formula & symmetry & system & theory & remark & result & experimental value \\
\hline
LiCH3O3 & Pna2_1, orthorhombic & ε_biax = -1.5% in the (001) plane, all other strains zero & PBE+D3(BJ) & doubtful & reciprocal of the direction-averaged inverse hole effective mass 4.973 m₀ & - \\
BeCd2S2Se & Imm2, orthorhombic & - & DFT (PBEsol) & - & average electron effective mass 0.16 m₀ & - \\
Mg2ZnO3 & Immm & -2.4% biaxial strain in the (010) plane & DFT (PBEsol) & - & strain-induced change in total energy 11.86 meV atom⁻¹; average of the two in-plane principal stresses (tension taken as positive) -8.634 GPa & - \\
TaVSe4 & P-6m2, hexagonal & (0001) in-plane biaxial strain of -1% & PBE+D3(BJ) & - & unit cell dimension a 3.334 Å; cell length c 12.52 Å; ρ 7.552 g/cm^3; ⟨dNN⟩ 2.535 Å; shortest V–neighbor distance in the first coordination shell 2.491 Å; longest V–neighbour distance in the first coordination sphere 2.491 Å & - \\
AgInO3 & R3m & - & CHGNet 0.3.0 (machine-learned potential) & without LO-TO splitting & highest phonon wavenumber at q = 0 (without LO–TO splitting) 528 cm⁻¹ & - \\
Mg2GeSiO6 & Cc & - & SevenNet-0 (machine-learned potential) & without LO-TO splitting & highest phonon wavenumber at q = 0 (without LO–TO splitting) 987 cm⁻¹ & - \\
AuIr & Pm-3m, cubic & - & rSCAN & doubtful & ⟨vF⟩ 4.622 10⁵ m/s & - \\
KAs4O6I & P6/mmm, hexagonal & (0001) in-plane biaxial strain of +0.5% & DFT (PBE) & - & reciprocal of the direction-averaged inverse hole effective mass 1.116 m₀; strain-induced change in total energy 0.432 meV atom⁻¹; average of the two in-plane principal stresses (tension taken as positive) 0.818 GPa & - \\
KLaTi2O6 & Amm2 & - & MACE-MPA-0 (machine-learned potential) & without LO-TO splitting & highest phonon wavenumber at q = 0 (without LO–TO splitting) 740 cm⁻¹ & - \\
Sb4S3Te3 & R3m & - & hybrid DFT (HSE06) & doubtful: the step to a band edge, which was taken from another method's bands, may not hold here & calculated bandgap energy 0.24 eV & - \\
Mn2AsPS6 & - & sheet & HSE03 & - & calculated bandgap energy 1.04 eV & - \\
Fe2BaP2I2 & Immm, orthorhombic & +1% axial strain in the [100] direction & DFT (PBEsol) & - & longest P–neighbour distance in the first coordination sphere 2.091 Å; strain averaged over the two transverse directions -0.421 % & - \\
MgAg & R-3m, rhombohedral & - & LAK & - & cell volume per atom 19.8 A^3/atom & MgAg (Pm-3m): volume = 16.85 Å³/atom (diffraction) \\
B2NAs & P-6m2, hexagonal & - & DFT-LDA & - & E_form 0.55 eV/atom & - \\
Hf3ZrO8 & P1 & - & DFT (r2SCAN) & - & reciprocal of the direction-averaged inverse hole effective mass 1.919 m₀ & - \\
AlPtW6 & Pm-3, cubic & - & DFT (PBEsol) & - & DOS near EF (about ±0.2 eV) 0.422 states/eV per atom & - \\